Computed values

Within GGA-PBEsol, GaInSb2 (P3m1) is found to have a formation energy of -0.08 eV per atom.
Within GGA-PBEsol, MoNbTaP3 (R3) (remark: without LO-TO splitting) is found to have a highest zone-center phonon frequency of 396 cm⁻¹.
Al2InN3 (Cmc21) was studied in GLLB-SC, where its theoretical smallest direct gap equals 3.654 eV.
Within PET-OMAD-S (machine-learned potential), SiGe (Pmma) ((010) biaxial strain, ε = -1%) (remark: without LO-TO splitting) is found to have a highest zone-center phonon frequency of 489 cm⁻¹. Experimentally, Si0.5Ge0.5 (diamond-type random alloy, Fd-3m) has a highest zone-centre phonon of 490 cm⁻¹ (film, 300 K, Raman scattering).
Cu2AgNi (R-3m) was studied in rSCAN, where its theoretical band gap equals 0.00 eV.
CoCu3Rb4F12 (Amm2) was studied in r²SCAN, where its net magnetic moment equals 0.10 μB per atom.
Within MACE-MPA-0 (machine-learned potential), MgCuZn4O6 (P3m1) (+3% biaxial strain in the (0001) plane) is found to have a volume of 12.6 Å³ per atom.
Within GGA-PBEsol, PtFe2Ru (P4/mmm) (uniaxially strained by +1.6% along [110], zero transverse strain) is found to have a net magnetic moment of 0.00 μB per atom.
Within MACE-MPA-0 (machine-learned potential), Hg2CdSe3 (P3m1) is found to have an elastic constant C44 of 11.16 GPa, a Poisson's ratio (Hill average) of 0.351, a longitudinal speed of sound in a polycrystal of 2.890 km/s, a transverse speed of sound in a polycrystal of 1.385 km/s and an elastic Debye temperature of 147.8 K.
Within GGA-PBEsol, In3Ag5O4 (C2/m) is found to have a volume of 18.4 Å³ per atom.
ZnMg5O6 (Cm) was studied in HSE, where its theoretical band gap equals 4.42 eV.
GaIn2ScO6 (R3) was studied in r²SCANh, where its theoretical band gap equals 4.10 eV.
Within GGA-PBE, Zn5Se2Te3 (I-4m2) is found to have a hole mass (harmonic mean over directions) of 0.183 m_e.
Within RPBE, TaHfZr2Ge4 (Pmmm) is found to have a density of states within about 0.2 eV of the Fermi level of 0.457 states/eV per atom.
Within vdW-DF, Al2NI (P-6m2) is found to have a density of states within about 0.2 eV of the Fermi level of 0.193 states/eV per atom.
Within MACE-MPA-0 (machine-learned potential), MoW3C4 (Imm2) (+0.75% axial strain in the [100] direction) is found to have a volume of 10.3 Å³ per atom.
Within SevenNet-0 (machine-learned potential), AlScO3 (R-3) (ordering with R3 symmetry, 36% of pairs unlike) is found to have a transverse speed of sound in a polycrystal of 4.661 km/s and an elastic Debye temperature of 712.9 K. Measurements on AlScO3 (Pnma) find a transverse speed of sound of 4.86 km/s (polycrystal, bulk density 4.15 g/cm3).
Within GGA-PBEsol, a sheet of MoNbS3Se is found to have a lattice constant a of 3.263 Å, a lattice constant b of 5.651 Å, a mean distance to the nearest neighbour of 2.431 Å, a height between the outermost atoms of 3.259 Å, a shortest distance from Mo to its first shell of neighbours of 2.399 Å and a longest distance from Mo to its first shell of neighbours of 2.539 Å.
NiPdPtFe (Pmmm) (-1% axial strain in the [001] direction) was studied in GGA-PBEsol, where its density of states within about 0.2 eV of the Fermi level equals 0.829 states/eV per atom, its mean Fermi velocity equals 3.036 10⁵ m/s, its spin polarisation near the Fermi level equals -56.67 % and its largest spin moment on one atom equals 3.274 μB.
AlB2-type VB2 (P6/mmm) ((0001) biaxial strain, ε = -1%) was studied in MACE-MPA-0 (machine-learned potential), where its volume equals 7.7 Å³ per atom. Measurements on unstrained VB2 (P6/mmm) find a volume of 7.93 Å³/atom (295 K, diffraction).
Ta2SrBaO6 (Amm2) (+2.4% axial strain in the [100] direction) was studied in PET-MAD-S 1.6 (machine-learned potential), where its energy relative to the unstrained cell equals 5.081 meV/atom and its uniaxial stress, positive in tension equals 5.089 GPa.
Cu4AgPt (Pm) was studied in MACE-MPA-0 (machine-learned potential), where its volume equals 13.7 Å³ per atom.
Within GGA-PBEsol, Ni6GeSi (P4/mmm) (-3.6% biaxial (001) strain at constant perpendicular cell length) is found to have a mean distance to the nearest neighbour of 2.382 Å, a shortest distance from Ge to its first shell of neighbours of 2.382 Å and a longest distance from Ge to its first shell of neighbours of 2.455 Å.
Within PBE+D3, CaMgF4 (Pmn21) is found to have a formation energy of -3.81 eV per atom.
sinoite (Si2N2O) ((100) biaxial strain, ε = -1%) was studied in r²SCAN, where its volume equals 11.7 Å³ per atom. In experiments on unstrained Si2N2O (Cmc21), the volume is 11.82 Å³/atom (diffraction).
Within GFN1-xTB (tight binding), alpha-Si3N4 (P31c) (+0.8% uniaxial strain along [11-20]) is found to have a mean electron effective mass of 0.84 electron masses. In experiments on Si3N4 (amorphous), the electron mass is 0.5 m_e (film, approximate value).
tetradymite-type Sb2SeTe2 ((0001) biaxial strain, ε = +2%) was studied in MACE-MPA-0+D3(BJ) (machine-learned potential), where its energy relative to the unstrained cell equals 3.816 meV/atom and its mean in-plane stress, positive in tension equals 1.010 GPa.
NbSi7C8 (P3m1) was studied in PET-OMAD-S (machine-learned potential), where its lowest optical phonon at the zone centre (negative if imaginary) equals 46.17 cm⁻¹.
CuZnSi (P-62m) (lattice fixed to that of ScCuSi) was studied in GGA-PBE, where its mean distance to the nearest neighbour equals 2.521 Å and its mean distance from the Zn site to its 15 nearest neighbours equals 3.016 Å.
Within GGA-PBE, MoSiC2 (P-4m2) is found to have a density of 5.191 g/cm³, a mean distance to the nearest neighbour of 1.946 Å, a lattice constant a of 3.140 Å, a lattice constant c of 4.805 Å and a mean distance from the Mo site to its 4 nearest neighbours of 2.042 Å.
Within DFT-LDA, La2TaNbO8 (P2) (remark: doubtful: it includes the strain energy of another functional's geometry) is found to have a formation energy of -3.54 eV per atom.
SbFeSe3 (R3) was studied in SevenNet-0 (machine-learned potential), where its volume equals 21.3 Å³ per atom.